SnCd4SeTe4 [I4/mmm] / PET-MAD-S 1.6 (machine-learned potential) (remark: without LO-TO splitting) / top zone-centre optical mode: 130 cm-1
Mg3CdHf4Co6 [Pm] / r²SCAN / unit-cell parameter a: 7.330 Å / lattice parameter b: 4.333 Å / unit cell dimension c: 7.503 Å / crystal density: 9.289 g/cm³ / mean NN distance: 2.599 Å / β (conventional cell): 110.0 deg
Hf₄N₂O₅ [I4cm] / HISS / Debye characteristic temperature from elastic data: 520.2 K
mercurous bromide [I4/mmm] / GW (G₀W₀@HSE06) / computed band gap: 3.97 eV
Ti3Te [Pm-3n], -1% uniaxial strain along [001] / PET-MAD-S 1.6 (machine-learned potential) / strain-induced change in total energy: 1.010 meV per atom / axial stress under uniaxial loading (tensile positive): -1.901 GPa
ZnCdSn₂O₆ [R3] / MACE-MPA-0 (machine-learned potential) / volume per atom: 12.3 Å^3/atom
C₁₄H₁₄N₄O₄ [P1̄], (100)-plane biaxial strain: +3% / HSE06+D3 / volume per atom: 9.7 Å^3/atom [measured: unstrained C14H14N4O4 (P-1): volume = 9.93 Å³/atom (298 K, diffraction)]
Pd₅Cu₃ [P6₃/mcm] / rev-vdW-DF2 / computed band gap: 0.00 eV
chalcopyrite copper aluminum diselenide, (100)-plane biaxial strain: -1.5% / DFT-LDA / me*: 0.12 m_0
BaIrCu₂ [R3̄m] / PET-OMat-S (machine-learned potential) / volume per atom: 22.0 Å^3/atom
lithium aluminum selenide [Fdd2] / DFT-LDA / optical transition energy (median): 5.920 eV
In₃Ag₂Co₂Sb₃ [P3m1], pressurized to 8 GPa / GGA-PBEsol / average DOS within approximately ±0.2 eV of the Fermi level: 0.476 states/eV per atom
Ta₆CuP₂ [P6̄2m] / DFT-LDA / heat of formation: -0.40 eV per atom
CoNi4Fe3 [I4/mmm] / rev-vdW-DF2 (remark: doubtful) / average DOS within approximately ±0.4 eV of the Fermi level: 0.852 states/eV per atom / spin polarization around the Fermi energy: -36.39 % / largest single-site spin moment (m_max): 2.666 μ_B
NaReF6 [Fm-3m] / PBEsol+SOC (remark: doubtful: the average over energy may be far from the value at the Fermi level itself, and can even change the other way) / average DOS within approximately ±0.2 eV of the Fermi level: 0.612 states/eV per atom
ordered Zr₀.₅Ti₀.₅Se₃ [P1̄] / HSE06+D3(BJ) / computed minimum direct band gap: 0.864 eV